Formula, Symmetry, System, Method, Remark, Result, experiment
TiVO4, "C2/m, #12", -, PET-OMat-S (machine-learned potential), -, frequency of the lowest Γ-point optical mode (negative values denote imaginary frequencies) 113.8 1/cm, -
TiVPt3Si5, "P3m1, #156", "Fe_Pt (site 3 of 3), substituted fraction x = 1/9", r2SCAN, -, substitution energy 0.40 eV, -
germanium monoxide (GeO), "Imm2, #44", "2D form, 4-layer-thick film", LDA, -, ionization potential (IP) 5.78 eV, -
scandium tantalate (ScTaO4), "P2_1/c, #14", "S_O (next to 1 Sc and 2 Ta), substituted fraction x = 1/24", r2SCAN, -, length of lattice vector a 5.763 Å; b lattice parameter 4.821 Å; unit cell dimension c 5.769 Å; ⟨d⟩ from the doped site to its 3 NNs 2.393 Å; volumetric strain based on volume per atom 2.749 %, -
CsYMnBr6, P312, "(11-20) surface, 3.5 Å film", HISS, -, computed band gap 5.06 eV, -
YPdSn, "P31m, #157", "Sn_Pd^{×} (next to 3 Sn and 6 Y), relative to the pure elements, supercell of 27 atoms", r²SCAN+SOC, -, formation energy 1.67 eV, -
Ta4V2C3, P3m1, "Nb substituting for Ta (site 3 of 4), 1 in 16", PET-OMat-S (machine-learned potential), -, substitution energy 0.20 eV, -
Cd3HgSe4, "Pmn2_1, #31", "Bi_Se (site 1 of 3), substituted fraction x = 1/16", SevenNet-l3i5+D3(BJ) (machine-learned potential), -, substitution energy 1.76 eV, -
Sc2RuNi, "P4/mmm, #123", "Cu_Ni, substituted fraction x = 1/8", rVV10, -, density of states within about 0.4 eV of the Fermi energy 0.479 states/eV per atom, -
Hg5Se2Te3, I-4m2, -, PBEsol+D3(BJ), doubtful: it includes the strain energy of another functional's geometry, heat of formation -0.05 eV/atom, -
LiBaAlF6, "P312, #149", -, PET-MAD-S 1.6 (machine-learned potential), -, V/N 14.0 Å³ per atom, "LiBaAlF6 (P21/c): volume 12.84 Å³/atom (296 K, diffraction)"
Sr2PtIn6, "P-3m1, #164", -, r²SCAN+SOC, doubtful: it includes the strain energy of another functional's geometry, heat of formation -0.52 eV/atom, -